C2H8BrN (C2/c): theory against experiment

Volume
- calculated, r²SCAN+rVV10: 10.1 Å³/atom
- lab: 10.53 Å³/atom (diffraction)